Computed values

K4Pd2SO5 (space group Cm) | SevenNet-l3i5 (machine-learned potential) | Debye temperature (elastic): 279.8 K
Al5PAsSb3 (space group R3m) | GGA-PBEsol | orientationally averaged effective hole mass (harmonic average): 0.212 m₀ | G_Hill: 32.71 GPa | polycrystalline Young's modulus (Hill): 83.22 GPa | elastic tensor component C11: 108.9 GPa | elastic tensor component C12: 37.88 GPa
ScInGa2N4 (space group Cm) | HSE | calculated band gap: 2.46 eV
Zr2TiPt (space group P4/mmm), on the lattice of Zr2TiNi | DFT-LDA | calculated band gap: 0.00 eV
SnSi4C (space group Cm) | HSE12s | DOS within ~0.4 eV of E_F: 0.163 states/eV per atom
NbTiMo2Si4 (space group Pm) | PET-MAD-S 1.6 (machine-learned potential) (remark: doubtful: it relaxed to a cell whose proportions differ from the given one's by over 8%) | K_0: 189 GPa
ZrVSi (space group P4/nmm) | GGA-PBEsol | V/N: 15.9 A^3/atom [observed: volume 16.41 Å³/atom (diffraction)]
MgCd2SeSTe (space group Cm), +3% biaxial strain in the (001) plane, other dimensions held | PET-OMat-S+D3(BJ) (machine-learned potential) | energy relative to the unstrained structure: 15.82 meV atom⁻¹ | mean in-plane stress (negative in compression): 2.785 GPa
LiCdIrH6 (space group F-43m) | r²SCAN | CBM effective mass: 0.56 m₀
SrLiAs (space group P63/mmc) | PET-OMat-S (machine-learned potential) | G_Hill: 31.89 GPa | polycrystalline Young's modulus (Hill): 75.32 GPa | elastic tensor component C11: 90.61 GPa | elastic tensor component C12: 17.27 GPa | elastic tensor component C13: 21.55 GPa | elastic tensor component C33: 58.06 GPa
ZrPd2In (space group P63/mmc) | r2SCAN+rVV10 | DOS within ~0.2 eV of E_F: 0.582 states/eV per atom
In2Al3N5 (space group R-3m), at 2.5 GPa | GGA-PBEsol | V/N: 9.9 A^3/atom
BaSrAg2As2 (space group P-3m1) | HSE | cell length a: 4.593 Å | c: 8.686 Å | density ρ: 6.178 g/cc | average nearest-neighbor distance: 2.904 Å | average distance between As and its 3 nearest neighbours: 2.653 Å
Ba7SrSi16 (space group Pm) | GGA-PBEsol | K_0: 36 GPa
Te2P2S (space group R-3m) | HISS+SOC | calculated min. direct gap: 0.971 eV
HfZrCN (space group Pmn21), same cell size and shape as HfMoCN | r²SCAN | average nearest-neighbor distance: 2.248 Å | ⟨d⟩ from the Zr site to its 6 NNs: 2.266 Å